Computed values

The (110) facet of thorium ruthenium boride (ThRu2B2) (No. 70) was studied in DFT-r2SCAN, where its E_vac − EF equals 4.40 eV. Within DD-r2SCANH with spin-orbit coupling, ordered Mg0.8Cd0.2Te (No. 82) is found to have an excess of the smallest direct bandgap over the fundamental bandgap at the DD-r2SCANH level of 0.00 eV. the Ti-W compound TiW3 (No. 225) was studied in DFT-r2SCAN, where its crystal density equals 15.80 g/cc, its E_compound − E_competing phases equals 36 meV per atom, its cohesive energy per atom equals 7.20 eV atom⁻¹ and its electronic density of states at the Fermi level N(EF) equals 0.78 per eV per atom. Within r2SCAN+rVV10, with faces that a learned potential relaxed and DFT didn't, the Sr-Ni-In compound SrNiIn4 (No. 63) is found to have a formation energy of a 5 nm nanoparticle from MLIP-relaxed slabs (no DFT relaxation) of -0.231 eV atom⁻¹. Ga2SiS (No. 115) was studied in r2SCAN+rVV10, where its volume per atom equals 21.4 A^3/atom. Within r2SCAN+rVV10, Nb3B4 (Immm) is found to have a volume per atom of 10.4 A^3/atom. In the lab, it shows a volume of 10.97 Å³/atom (diffraction). Within DFT-PBEsol, yttrium zirconium nitride (YZr5N6) (No. 12) is found to have an E_form of -1.92 eV atom⁻¹. Ag4BeGa3(SO4)8 (No. 1) was studied in r2SCANh, where its volume per atom equals 12.2 A^3/atom. Within DFT-HSE06, BaBi2O4 (C2/m) is found to have a calculated lowest direct bandgap of 3.92 eV and a calculated electronic band gap Eg with SOC included of 3.79 eV. The (100) facet of Ce-Mn-Sn compound CeMnSn (No. 12) was studied in DFT-r2SCAN, where its r2SCAN energy change on adsorption of H2 without dissociation equals -0.12 eV. Within r2SCAN+rVV10, the (010) surface of SiC6As2H18Cl4 (P21/c) is found to have a surface formation energy of 0.13 J m-2. The (11-1) facet of barium tungsten nitride (Ba2W2N5) (No. 12) was studied in DFT-r2SCAN (remark: perhaps lowered by a distortion), where its surface formation energy equals 0.75 J m-2. The (331) facet of barium silicofluoride (No. 216) was studied in DFT-r2SCAN, where its surface formation energy equals 0.38 J m-2. lutetium aluminum nitride (Lu4AlN3) (No. 194) was studied in DFT-r2SCAN, where its bulk modulus B equals 134 GPa. Within RPBE, the (110) facet of Mn-Fe compound Mn3Fe (No. 47) (remark: on (110), next to Mn, at a higher saddle than the lowest, with the bond at 1.16 Å) is found to have an ETS for N2 dissociation in RPBE of 0.43 eV. ordered GaSe0.5S0.5 (No. 164) was studied in r2SCAN+rVV10, where its net magnetization equals 0.00 μ_B/atom. Within r2SCAN+rVV10, barium chloride iodide (No. 129) is found to have a shear modulus of 14 GPa and a Young's modulus of elasticity of 37 GPa. Gd2OS2 (Pnma) was studied in DFT-HSE06, where its calculated lowest direct bandgap equals 3.01 eV. Within DFT-PBEsol, Bi3Se2S2 (No. 12) is found to have a crystal density of 6.87 g/cc, an E_compound − E_competing phases of 93 meV per atom and an electronic density of states at the Fermi level N(EF) of 0.41 per eV per atom. The (11-20) facet of ordered Cd0.2Zn0.8Te (No. 156) was studied in r2SCAN+rVV10, where its ionisation energy equals 5.51 eV. Within DFT-r2SCAN, the (001) facet of scandium magnesium rhodium germanide (Sc2MgRh4Ge3) (No. 115) (remark: perhaps lowered by a distortion) is found to have a surface formation energy of 1.24 J m-2. LiAlGeSe4 (I-4) was studied in DFT-r2SCAN, where its volume per atom equals 24.9 A^3/atom. A neutral In vacancy in Heusler CeAu2In was studied in DFT-PBEsol, where its change in total cell magnetization due to one vacancy equals -0.21 Bohr magnetons. KPtGe2 (Cmcm) was studied in DFT-r2SCAN, where its shear modulus equals 17 GPa and its Young's modulus of elasticity equals 46 GPa. Within HSE06 with spin-orbit coupling where it matters, over all directions, ordered Ga0.75Al0.25P (No. 121) (carriers: electrons) is found to have an effective mass of electrons of 0.40 m₀. scandium nitride (Sc4N) (No. 15) was studied in r2SCAN+rVV10, where its crystal density equals 3.27 g/cc, its E_compound − E_competing phases equals 103 meV per atom, its cohesive energy per atom equals 5.14 eV atom⁻¹ and its electronic density of states at the Fermi level N(EF) equals 0.84 per eV per atom. Within DFT-r2SCAN, calcium nickel fluoride (CaNi2F6) (No. 162) is found to have a volume per atom of 12.6 A^3/atom. The (110) facet of V-phase Ti4Ni4Si7 (treated as non-magnetic) was studied in DFT-r2SCAN, where its surface formation energy equals 2.07 J m-2. Within r2SCAN+rVV10, zinc blende magnesium selenide is found to have a (001) surface energy (lowest-energy termination) of 0.951 J m-2. Within DFT-r2SCAN, the Mn-Ni-Pd compound Mn4Ni15Pd (No. 123) is found to have a shear modulus of 96 GPa and a Young's modulus of elasticity of 248 GPa. Ag2HgSiSe3S (Cm) was studied in DFT-HSE06, where its calculated lowest direct bandgap equals 1.28 eV and its calculated electronic band gap Eg with SOC included equals 1.20 eV. CaSb4O8 (No. 2) was studied in DFT-r2SCAN, where its E_form equals -1.50 eV atom⁻¹.